| formula | symmetry | case | functional | average volume per atom [Å³ per atom] | measured |
|---|---|---|---|---|---|
| C$_{6}$H$_{7}$FO$_{3}$ | #1 | pressure: 2 GPa | rVV10 | 7.4 | C6H7FO3 (P1) at ambient pressure: volume 8.39 Å³/atom (150 K, diffraction) |
| Fe$_{2}$Co$_{2}$Si | #166 | - | LDA | 10.3 | - |
| C$_{6}$H$_{2}$Al$_{2}$Cl$_{2}$O$_{4}$ | #2 | - | r²SCAN+D3(BJ) | 12.3 | - |
| Ta$_{3}$W | #71 | - | rev-vdW-DF2 | 17.4 | - |
| Cd$_{5}$BeS$_{3}$Te$_{3}$ | #8 | - | MACE-MPA-0 (machine-learned potential) | 28.5 | - |
| In$_{4}$GeSb$_{2}$Se | #121 | - | LDA | 30.7 | - |
| rutile tin dioxide | - | uniaxial strain ∥ [110]: +0.8% | r²SCAN | 12.2 | unstrained SnO2 (P42/mnm): volume 11.92 Å³/atom (diffraction) |
| Hf$_{2}$TiSSe$_{5}$ | #156 | +1.5% (0001) biaxial strain | r²SCAN+D3(BJ) | 24.1 | - |
| Ta2B | I4/mcm | - | LDA | 13.2 | volume 13.56 Å³/atom (diffraction) |
| BaMgIn3 | I-4m2 | +1.5% uniaxial strain along [100] | BEEF-vdW | 31.2 | - |
| LaZnSi$_{2}$ | #11 | uniaxial strain ∥ [100]: -0.75% | PET-OMat-S (machine-learned potential) | 20.0 | - |
| SrNiCuAu | Pm | -0.5% biaxial strain in the (100) plane | PET-OMat-S (machine-learned potential) | 21.2 | - |
| alpha-NaHg | - | - | r²SCAN | 25.0 | volume 25.26 Å³/atom (diffraction) |
| YScTi$_{2}$V$_{2}$Ir$_{4}$ | #21 | -4.5% (001) biaxial strain | PBEsol | 17.2 | - |
| CuNi$_{5}$Al$_{2}$ | #139 | - | HSE06 | 11.1 | - |
| C$_{14}$H$_{14}$Br$_{2}$N$_{2}$OZn | #2 | - | HSE06+D3 | 11.5 | - |
| ScTiRu | #189 | - | PET-OMat-S (machine-learned potential) | 18.0 | - |
| Sc$_{5}$As$_{4}$Se | #87 | - | PET-OMAD-S (machine-learned potential) | 19.8 | - |
| Si$_{6}$CSn$_{4}$Ge | #1 | - | PBEsol | 22.2 | - |
| Zn$_{5}$CdB$_{2}$P$_{2}$O$_{14}$ | #1 | - | PBEsol | 11.3 | - |
| InAl$_{2}$As$_{3}$ | #44 | uniaxial strain ∥ [001]: +2% | LDA | 24.1 | - |
| vanadium digermanide | #70 | - | PET-OMat-S (machine-learned potential) | 14.9 | - |
| In$_{4}$AlP$_{4}$Sb | #44 | pressure: 1 GPa | CHGNet 0.3.0 (machine-learned potential) | 26.0 | - |
| Mg$_{3}$Zn$_{3}$Se$_{5}$Te | #156 | - | LDA | 24.6 | - |